DFT-PBEsol predicts that tetragonal TaNb2Mo2Rh (space group I4mm, No. 107) (at 16 gigapascals) has a softest optical mode frequency at q = 0 (negative if unstable) of 81.79 cm^-1.

DFT-PBEsol gives tetragonal CsRbGeCl4 (space group I4mm, No. 107) (+2% [110] uniaxial strain, lateral dimensions fixed) a softest optical mode frequency at q = 0 (negative if unstable) of -53.85 cm^-1.

DFT-r2SCAN gives Bi2O2Se (space group I4/mmm) (-1% uniaxial strain along [100]) a softest optical mode frequency at q = 0 (negative if unstable) of 17.57 cm^-1, an average lattice thermal conductivity at 300 K of 1.744 W/mK, a phonon thermal conductivity κph in the plane normal to c at 300 K of 2.086 W/mK, a phonon thermal conductivity along the c-axis at 300 K of 1.058 W/mK and a mean phonon thermal conductivity κph at 300 K, excluding phonon-isotope scattering of 1.749 W/mK. When unstrained Bi2O2Se (I4/mmm) is measured, the thermal conductivity is 1 W/(m K) (polycrystal, 295 K, measured total). When unstrained Bi2O2Se (I4/mmm) is measured, the thermal conductivity is 1.74 W/(m K) (single crystal, in the basal plane, 300 K, frequency-domain thermoreflectance) and the thermal conductivity is 0.92 W/(m K) (single crystal, along c, 300 K, frequency-domain thermoreflectance).

PET-MAD-S 1.6 (machine-learned potential) predicts that FeSi-type ruthenium monosilicide (space group P213, No. 198) has a softest optical mode frequency at q = 0 (negative if unstable) of 135.3 cm^-1.

PET-OMat-S+D3(BJ) (machine-learned potential) gives triclinic NSe2O (space group P-1, No. 2) (at 2 gigapascals) a softest optical mode frequency at q = 0 (negative if unstable) of 40.66 cm^-1.

DFT-r2SCAN gives antiperovskite Ca3SnO (space group Pm-3m, No. 221) (+2.25% biaxial strain parallel to (110), zero out-of-plane strain) a softest optical mode frequency at q = 0 (negative if unstable) of 88.94 cm^-1.

DFT-PBEsol predicts that hexagonal SrPdAu4 (space group P-6m2, No. 187) has a softest optical mode frequency at q = 0 (negative if unstable) of 51.47 cm^-1, a phonon-limited in-plane resistivity ρab at 300 K of 12.49 uOhm cm, a c-axis electron-phonon resistivity at 300 K of 9.528 uOhm cm, a λ of 0.211 and an electron mean free path λ (300 K) of 17.78 nm.

vdW-DF2 gives D022 VPd3 (space group I4/mmm) (+2% biaxial strain in the (001) plane) a softest optical mode frequency at q = 0 (negative if unstable) of 104.4 cm^-1.